Simulation summary

We ran r²SCAN on rhombohedral In<sub>2</sub>YNaCl<sub>6</sub> in R3 (on the lattice of NaScIn2Cl6) and found that its minimum optical phonon frequency ω<sub>min</sub> at the Γ point (imaginary modes negative) is 16.26 cm-1, its mean clamped-ion dielectric constant is 3.587, its directionally averaged long-wavelength refractive index is 1.894 and its refractive index difference n<sub>e</sub> − n<sub>o</sub> is -0.029.
When rhombohedral PdSrH<sub>6</sub> in R-3m is calculated with PBEsol, the directionally averaged hole effective mass (harmonic mean) is 0.379 m0, the Hill shear modulus is 25.32 GPa, the Young's modulus E in the Hill approximation is 62.08 GPa, the c<sub>11</sub> is 76.01 GPa and the c<sub>12</sub> is 18.48 GPa.
We ran LDA on rhombohedral TlK<sub>2</sub>AsCl<sub>6</sub> in R3 and found that its directionally averaged hole effective mass (harmonic mean) is 0.394 m0.
When tetradymite-type Bi2Te2Se in R-3m (+3% uniaxial strain along [1-100]) is calculated with GW (G₀W₀@r2SCAN), the calculated energy band gap is 0.49 eV. Experiment gives unstrained Bi2Te2Se (kawazulite, rhombohedral tetradymite-type, R-3m) a band gap of 0.3 eV (single crystal, 295 K, infrared reflectance with Kramers-Kronig analysis).
When La6Pb3O2 in I4/mmm is calculated with LDA (remark: doubtful: it includes the strain energy of another functional's geometry), the formation enthalpy is -1.54 eV atom⁻¹.
We ran HSE06 on rhombohedral Al4C3 in R-3m (-1.5% uniaxial strain along [1-100]) and found that its calculated lowest direct bandgap is 2.876 eV.
When CuAlSn in F-43m is calculated with r²SCAN, the volume is 18.5 Å3/atom.
We ran PET-MAD-S 1.6 (machine-learned potential) on trigonal Cd<sub>5</sub>Hg<sub>3</sub>S<sub>5</sub>Se<sub>3</sub> in P3m1 and found that its c<sub>44</sub> is 12.34 GPa, its Poisson's ratio ν<sub>H</sub> in the Hill approximation is 0.379, its isotropic aggregate V<sub>P</sub> is 3.483 km s⁻¹, its transverse acoustic velocity v<sub>T</sub> in polycrystalline form is 1.537 km s⁻¹ and its Debye temperature from elastic constants is 172.3 K.